* rock-salt lithium chloride [Fm3̄m]: DFT-LDA calculated min. direct gap 6.595 eV [expt.: band gap = 9.4 eV (NaCl structure)]
* wurtzite cadmium(II) sulfide [P6₃mc]: DFT-LDA calculated min. direct gap 0.928 eV [expt.: band gap = 2.4 eV (295 K)]
* lithium iodide (LiI) [Cmcm]: HSE06@PBE calculated min. direct gap 5.107 eV [expt.: LiI (Fm-3m): band gap = 6.0 eV]
* anatase TiO2 [I41/amd], +1.5% biaxial strain in the (110) plane: GFN1-xTB (tight binding) calculated min. direct gap 1.771 eV [expt.: unstrained TiO2 (anatase, I41/amd): smallest direct gap = 3.98 eV (experiment quoted from earlier work)]
* rock-salt rubidium hydride: WC calculated min. direct gap 2.750 eV [expt.: band gap = 4.91 eV (powder, optical transmission)]
* gallium(III) phosphide (GaP), -1% isotropic strain within the (111) plane: PBE+D4 calculated min. direct gap 1.962 eV [expt.: unstrained GaP (F-43m): smallest direct gap = 2.78 eV (298 K, at zone centre)]
* osarsite (OsAsS) [P21/c]: DFT (PBEsol) calculated min. direct gap 1.428 eV
* TiSiC₂ [R3m]: DFT (PBE) calculated min. direct gap 1.367 eV
* brucite MgH₂O₂ [P3̄m1], under uniaxial strain of +1% in the [112̄0] direction: PBE+rVV10L calculated min. direct gap 4.249 eV
* GaAl₂P₂Sb [I4̄m2]: rSCAN calculated min. direct gap 1.330 eV
* galena (PbS) [Fm-3m]: r2SCAN meta-GGA calculated min. direct gap 0.703 eV [expt.: smallest direct gap = 0.41 eV (rocksalt, 300 K)]
* calcia (CaO), under uniaxial strain of +1.5% in the [001] direction: HSE06@PBE calculated min. direct gap 6.003 eV [expt.: unstrained CaO (Fm-3m): smallest direct gap = 7.08 eV (assigned to Γ though others put the least direct gap at X, at an unstated temperature)]